* V2MnSrK2O8 (P-3m1): r2SCAN meta-GGA me* 2.05 mₑ
* BiCoTi6 (Pm-3), under 6 GPa pressure: r2SCAN meta-GGA unit cell dimension a 5.022 angstrom, mass density 7.277 g cm⁻³, average distance from each atom to its closest neighbor 2.445 angstrom, average of the 12 shortest interatomic distances from the Co site 2.767 angstrom
* ZnCdMg2O4 (Pm), uniaxially strained by +1.6% along [100]: DFT (PBEsol) wavenumber of the lowest-lying optical phonon at the Brillouin zone centre (negative if imaginary) 73.32 1/cm, ε∞ (isotropic average) 4.084, mean long-wavelength refractive index 2.021
* SrSiF (R-3m): HSE06 hybrid DFT formation energy per atom -2.18 eV atom⁻¹
* Pd7NiB4 (Cm), -2.4% axial strain along [001] at fixed cross-section: r2SCAN meta-GGA average distance from each atom to its closest neighbor 2.046 angstrom, min. Ni–1NN distance 1.969 angstrom, largest Ni–ligand distance in the first coordination shell 1.973 angstrom
* PtTiTe4 (P2/m), under 2 GPa pressure: r2SCAN+D3(BJ) D(E) averaged from about 0.2 eV below to about 0.2 eV above EF 0.523 states/eV per atom
* A15 Nb3Si, uniaxially strained by +1.6% along [001]: HSE06 hybrid DFT calculated band-gap energy 0.00 eV [measured: unstrained Nb3Si (Pm-3n): band gap 0 eV (a metal, no gap)]
* ScLaO2Se (Cmcm): r2SCAN meta-GGA formation energy per atom -3.31 eV atom⁻¹
* Rh2V3 (C2/c): r2SCAN meta-GGA formation energy per atom -0.25 eV atom⁻¹
* Ni2Pt7Cu5W2 (I-42m): DFT (PBEsol) formation energy per atom -0.08 eV atom⁻¹
* CH4N2Se (Pmc21): DD-r2SCANH calculated band-gap energy 5.54 eV
* Zr2C (P-3m1): HSE06 hybrid DFT formation energy per atom -0.73 eV atom⁻¹
* C2H6Cd (P21/c), under 2 GPa pressure: HSE06+D3(BJ) calculated minimum direct band gap 5.033 eV
* Ag2CoSiTe4 (I-4): MGGAC (remark: not the ground state) largest local spin magnetic moment μ_spin 2.475 μB
* Ir3ZrY2 (P4/mmm), +1% biaxial strain parallel to (001): r2SCAN meta-GGA unit cell dimension a 3.315 angstrom, c-axis length 10.66 angstrom, mass density 11.98 g cm⁻³, average distance from each atom to its closest neighbor 2.883 angstrom, min. Zr–1NN distance 2.817 angstrom, largest Zr–ligand distance in the first coordination shell 2.817 angstrom
* SnCu6 (R-3m): r2SCAN+SOC D(E) averaged from about 0.2 eV below to about 0.2 eV above EF 0.284 states/eV per atom